Compound	Symmetry	System	Method	Remark	Result	expt.
Cu3 S2 Se1	P3m1	at 3 GPa	PBEsol	-	V/N 17.2 Å³/atom	-
Ag1 Sb3 Zr5	P6_3/mcm	-	PBE	-	V/N 21.6 Å³/atom	-
sylvanite AuAgTe4	-	-4.5% biaxial strain parallel to (100)	HSE03	-	theoretical Eg 0.00 eV	unstrained AuAgTe4 (P2/c): band gap = 0 eV (metallic, no gap)
Cu1 Ru1	P-6m2	-	PBEsol	-	basal-plane ρλ 4.172 10⁻¹⁶ Ω m²; ρλ figure of merit for c-axis transport 5.860 10⁻¹⁶ Ω m²	-
ordered Sn0.25Si0.75O2	Cmmm	-	GLLB-SC	-	hole eff. mass (directional harmonic avg.) 1.613 mₑ	-
Al5 Ga1 P6	P31m	-1.6% biaxial strain parallel to (0001)	r2SCAN+D3(BJ)-ATM	-	minimum optical phonon frequency ω_min at the Γ point (imaginary modes negative) 100.9 cm^-1	-
Al6 As6 Ga1 Sb1	R3m	(0001)-plane biaxial strain: -1.5%, cell clamped out of plane	PBE	doubtful: the gap is so narrow that the bands may be inverted	hole eff. mass (directional harmonic avg.) 0.252 mₑ	-
Br6 Sb1 Tl3	Fm-3m	at 6 GPa	PBE	-	theoretical Eg 0.00 eV	-
InAl2P3	P3m1	-1.2% biaxial strain in the (0001) plane	PBEsol	-	V/N 21.6 Å³/atom	-
PdRu3Si4	Amm2	-	PBEsol	-	formation energy -0.54 eV per atom	-
α-gallium nitride	-	uniaxial strain ε = +1.5% along [11-20]	PBEsol	-	V/N 11.5 Å³/atom	unstrained GaN (P63mc): volume = 11.52 Å³/atom (diffraction)
La2MnFeO6	Fm-3m	-	r²SCAN	-	magnetization M 0.70 Bohr magnetons per atom	-
AlB6As7	Fmm2	-	r2SCAN+rVV10	-	D(E) averaged from about 0.4 eV below to about 0.4 eV above EF 0.072 states/eV per atom	-
Cd1 Cl8 Li6	Fm-3m	in the Li6MgCl8 lattice	LDA	-	nearest-neighbor distance averaged over all atoms 2.496 Å; average nearest-neighbor distance at the 6-coordinate Cd site 2.557 Å	-
alpha-gallium(III) oxide	R-3c	-1.5% biaxial strain parallel to (0001)	GFN1-xTB (tight binding)	-	V/N 10.2 Å³/atom	unstrained Ga2O3 (C2/m): volume = 10.44 Å³/atom (273 K, diffraction)
iridium oxide	P4_2/mnm	+2% strain along [001], no Poisson relaxation	r²SCAN	-	theoretical Eg 0.00 eV	unstrained IrO2 (rutile, P42/mnm): band gap = 0 eV (metallic, no gap)
Mo4 S3 Se4 Te1	Pm	uniaxial strain ε = +1% along [010]	PBE+D3(BJ)	-	strain energy 0.986 meV per atom; applied uniaxial stress (σ > 0 for tension) 1.744 GPa	-
cobalt aluminide	P2/m	-	PBEsol	doubtful: it includes the strain energy of another functional's geometry	formation energy -0.40 eV per atom	CoAl (ξ): formation enthalpy = -110 kJ/mol, or -0.572 eV/atom
Br6 Cs2 Cu1 Sc1	P4/mmm	-	revPBE	-	D(E) averaged from about 0.2 eV below to about 0.2 eV above EF 0.128 states/eV per atom	-
hcp ruthenium	P6_3/mmc	+0.5% biaxial strain parallel to (0001)	PBE	-	theoretical Eg 0.00 eV	unstrained Ru (P63/mmc): band gap = 0 eV (a metal, no gap)
Nb1 O8 V3	Cm	AFM stacking of FM (010) layers	PBEsol	-	V/N 11.7 Å³/atom	-
thorium disilicide	Fm-3m	-	r²SCAN	doubtful	average band velocity magnitude at EF 7.441 10⁵ m/s	-
Ga1 N4 Sc2 Y1	I4/mmm	-	PBEsol	-	electron effective mass m* 0.27 mₑ	-
Hf1 N2 O1 Ti1	Cm	-	PBE	-	hole eff. mass (directional harmonic avg.) 0.818 mₑ	-
WMoO6	P4mm	at 4.5 GPa	SevenNet-0 (machine-learned potential)	-	V/N 14.1 Å³/atom	-
lithium scandate	R-3m	-	MACE-MPA-0 (machine-learned potential)	-	V/N 10.4 Å³/atom	-
LuPdZnAl	F-43m	-	LDA+SOC	-	D(E) averaged from about 0.2 eV below to about 0.2 eV above EF 0.423 states/eV per atom; average band velocity magnitude at EF 6.199 10⁵ m/s	-
Ag3 As1 O3	R3c	-	PBE+D3	-	V/N 14.5 Å³/atom	-
Sc2InGaSe6	R3	+3% biaxial strain in the (0001) plane, other dimensions held	r²SCAN	-	nearest-neighbor distance averaged over all atoms 2.655 Å; distance from indium to the closest atom in its first coordination shell 2.707 Å; maximum first-shell In–neighbour separation r_max 2.987 Å	-
Hf1 Pt1 S1 Se3	P3m1	-	PBE+D3(BJ)	-	formation energy -0.93 eV per atom	-
LaScNb2O8	C2	on the lattice of LaYNb2O8	PBE	-	electron effective mass m* 1.61 mₑ	-
TiWCo6	P4/mmm	-	EAM (force field)	-	arithmetic mean of the Voigt and Reuss shear moduli 46.70 GPa; Young's modulus E in the Hill approximation 128.3 GPa; second-order elastic constant C11 283.5 GPa; second-order elastic constant C12 74.21 GPa; second-order elastic constant C13 162.2 GPa; second-order elastic constant C33 173.1 GPa	-